Calculated properties

CoGeS3 [P42/mnm] by DFT (r2SCAN) → volume 22 Å³/atom
Ti3V2Co2B12 [Immm] by DFT (r2SCAN) → volume 8 Å³/atom
BaFeTe3 [Cmcm] by DFT (r2SCAN) → volume 36 Å³/atom
LaGaAl [P6/mmm] by DFT (r2SCAN) → volume 25 Å³/atom
CaNiPd2 [P4/mmm] by DFT-PBEsol → volume 16 Å³/atom
Ga2TeSe2 [Cc] by r2SCAN+rVV10 → volume 27 Å³/atom [measured: Ga2TeSe2 (I41md): volume 28.26 Å³/atom (diffraction)]
Hf3P4 [P4/nmm] by r2SCAN+rVV10 → volume 18 Å³/atom
Au2RuSe3 [Pm] by r2SCAN+rVV10 → volume 21 Å³/atom
Bi4As2S3 [C2/m] by HSE06+D3 → volume 25 Å³/atom
La2NiSnS6 [P21/m] by r2SCAN+rVV10 → volume 21 Å³/atom
LaMn2SnBi5 [P4/nmm] by r2SCAN+rVV10 → volume 29 Å³/atom
Fe2VGe [Fm-3m] by DFT-PBEsol → volume 11 Å³/atom
Na2CoFeO6 [C2/m] by DFT (r2SCAN) → volume 10 Å³/atom
CoSbF6 [P-3] by r2SCAN+U+rVV10 → volume 14 Å³/atom
LaBiZnO4 [P212121], treated as non-magnetic by r2SCAN+rVV10 → volume 15 Å³/atom
CaBi2SnO8 [P-1] by DFT (r2SCAN) → volume 14 Å³/atom
CrRu3Al2 [P-3m1] by DFT (r2SCAN) → volume 13 Å³/atom
Na2LiTi3H3F18 [P1] by DFT (r2SCAN) → volume 13 Å³/atom
VGaSi2 [C2] by DFT (r2SCAN) → volume 14 Å³/atom
BiTeS4 [P1] by r2SCAN+rVV10 → volume 27 Å³/atom
KLiO2 [P21/m] by DFT (r2SCAN) → volume 13 Å³/atom
Co3B2 [C2/m] by DFT (r2SCAN) → volume 8 Å³/atom
W2MoSi3 [P4/nmm] by DFT (r2SCAN) → volume 14 Å³/atom
SiSe [R3m] by optB86b-vdW → volume 21 Å³/atom